DFT results

Q: What does r2SCAN give for the (010) surface of beta-Ag2Te (P21/c) (6.6 Å film) (remark: doubtful: it includes the strain energy of another functional's geometry)?
A: The γ_surf is 0.26 J/m².

Task: estimate the PBE result for the (100) surface of Sr2CuO3 (Immm) (5.3 Å film).
Answer: γ_surf 1.48 J/m²

Q: What does PBEsol give for the (100) surface plane of tetragonal LaSi2TaO8 (#119) (10.3 Å thin film)?
A: The ⟨d_NN⟩ is 1.730 angstrom, the vertical distance between the film's topmost and bottommost nuclei is 9.238 angstrom and the minimum distance between any two atoms is 1.588 angstrom.

Task: estimate the PBEsol result for the (10-11) surface of hcp Rh (P63/mmc) (6.2 Å film).
Answer: γ_surf 2.53 J/m²

When bulk CuScO2 (phase not stated) is measured, the optical gap is 3.3 eV.
Q: What does PBE give for the (11-20) surface plane of 2H-CuScO2 (#194) (4.9 Å thin film)?
A: The computed E_gap is 1.98 eV.

When Ba2PbO4 (I4/mmm) is measured, the band gap is 1.7 eV (tetragonal, powder).
Task: estimate the HSE06@PBE result for K2NiF4-type Ba2PbO4.
Answer: computed E_gap 2.20 eV

Task: estimate the r2SCAN result for Li4Ge2Se5S (P1) (remark: doubtful: it includes the strain energy of another functional's geometry).
Answer: ΔE_f -0.92 eV atom⁻¹

Task: estimate the PBEsol result for a (100) film of CsHF2 (about 9 Å thick (on the ordered crystal's own axes), with Br for the outermost F).
Answer: E_vac − E_CBM 2.27 eV

Q: What does r2SCAN give for tetragonal Li6VBr4Cl4 (#139) (remark: doubtful: the cell and its end members may not have kept one structure)?
A: The mixing energy relative to Li6VCl8 and Li6VBr8 in the Fm-3m structure is 11.70 meV per atom.

Task: estimate the HSE06@PBE result for a 2D form of monoclinic HfSSe (#8) (1-layer-thick film).
Answer: E_vac − E_CBM 4.68 eV

Q: What does PBEsol give for a neutral N vacancy (next to 4 Al, 1 Ga and 1 Sc) in ScGaAl6N8 (C2/m) (48-atom cell)?
A: The largest on-site spin moment is 0.320 μB.

Q: What does PBEsol give for the (100) surface plane of tetragonal LuNi2B2C (#139) (6.9 Å thin film)?
A: The vacuum work function is 4.37 eV.

Task: estimate the SevenNet-l3i5+D3(BJ) (machine-learned potential) result for tetragonal Sc2AsPO8 (#119).
Answer: V/N 11.2 Å³ per atom

Q: What does r2SCAN give for a neutral Si vacancy in GeSi2O6 (C2) (36-atom cell)?
A: The total magnetic moment per cell is 4 μB and the largest on-site spin moment is 0.857 μB.

Q: What does rev-vdW-DF2 give for hexagonal ScAuGe (#186)?
A: The DOS within ~0.2 eV of E_F is 0.303 states/eV per atom.

Q: What does HSE06 give for Na4AgAu3Te2Se2 (Fmm2) (remark: doubtful: it includes the strain energy of another functional's geometry)?
A: The mixing energy relative to Na2Ag2TeSe and Na2Au2TeSe in the P4mm structure is -3.274 meV per atom.

Q: What does PBE give for the (001) surface plane of NaCl-type ScSb (14.7 Å thin film)?
A: The ⟨d_NN⟩ is 2.905 angstrom, the vertical distance between the film's topmost and bottommost nuclei is 12.05 angstrom and the minimum distance between any two atoms is 2.845 angstrom.

Task: estimate the PBEsol result for rhombohedral CoAlO3 (#148).
Answer: V/N 8.6 Å³ per atom

Task: estimate the LDA result for trigonal InAl2As2Sb (#156).
Answer: elastic modulus C33 121.4 GPa, elastic modulus C44 27.54 GPa, Voigt-Reuss-Hill Poisson ratio ν_VRH 0.285 and Vickers hardness (empirical model) 4.569 GPa

Q: What does PET-MAD-S 1.6 (machine-learned potential) give for monoclinic ordered Sn0.125Ge0.125Si0.75 (#8)?
A: The transverse wave speed c_T in a polycrystalline solid is 3.715 km/s and the Debye temperature Θ_D from the average sound velocity is 438.0 K.

Task: estimate the PET-OMAD-S (machine-learned potential) result for neutral V_W in hexagonal TiWBSe (#187) (32-atom supercell, elemental reference states).
Answer: E_form 1.41 eV

Q: What does PBE+D3(BJ) give for a 2D form of monoclinic TiSnS4 (#10) (layer count 2) (remark: doubtful)?
A: The DOS within ~0.2 eV of E_F is 0.131 states/eV per atom.

Task: estimate the PBEsol result for a film with its surfaces parallel to the (110) planes of LaAlGe (≈8 Å thick, Al → Ga substitution at the outermost Al sites).
Answer: vacuum work function 3.59 eV

Q: What does PBEsol give for the (110) surface plane of rocksalt PbSe (19.8 Å thin film)?
A: The ionization potential is 4.46 eV.